When PtFeNi2 (R3m) is calculated with EAM (force field), the K0 is 168 GPa. When PtP2 (C2/c) is calculated with PET-OMat-S (machine-learned potential), the K0 is 126 GPa. When B2 AgMg (Pm-3m) is calculated with PET-OMat-S (machine-learned potential), the K0 is 62 GPa. When it is measured, the bulk modulus is 67.6 GPa (beta', single crystal, 150 K, from single-crystal elastic constants). We ran DFT-PBEsol on MgCdSn2O6 (R3) and found that its K0 is 145 GPa. We ran PET-OMat-S+D3(BJ) (machine-learned potential) on InAs (P63mc) (on the lattice of InSb) and found that its K0 is 17 GPa. In the lab, unstrained InAs (F-43m) shows a bulk modulus of 57.2 GPa. When YHf2Zr (Pmm2) is calculated with DFT-r2SCAN, the K0 is 83 GPa. When Cd3Hg3S4Se2 (Cm) is calculated with Stillinger-Weber (force field), the K0 is 60 GPa. When Li2HgSiTe4 (I-42m) is calculated with MACE-MPA-0+D3(BJ) (machine-learned potential), the K0 is 30 GPa. We ran DFT-PBE on cubic SrMnO3 (remark: not the ground state) and found that its K0 is 163 GPa. In experiments on SrMnO3 (6-layer polytype, P63/mmc), the bulk modulus is 143.7 GPa (powder, synchrotron XRD in diamond anvil cell). When MnRu3B2C2 (P-6m2) is calculated with SevenNet-l3i5 (machine-learned potential), the K0 is 264 GPa. When ZrSiO4 (F-43m) is calculated with WC, the K0 is 106 GPa. Experimentally, ZrSiO4 (zircon, I41/amd) has a bulk modulus of 233.3 GPa (293 K, resonant ultrasound spectroscopy). When GaAlP2 (P3m1) is calculated with DFT-PBEsol, the K0 is 87 GPa. We ran PET-OMat-S (machine-learned potential) on Pb3CdTe4 (R-3m) and found that its K0 is 38 GPa. When CaAl2 (Fd-3m) (at the lattice parameters of CaIr2) is calculated with PET-OMat-S (machine-learned potential), the K0 is 100 GPa. When MgCd2S2Se (P3m1) is calculated with MACE-MPA-0 (machine-learned potential), the K0 is 48 GPa. We ran DFT-PBEsol on MgZnO2 (P3m1) and found that its K0 is 131 GPa.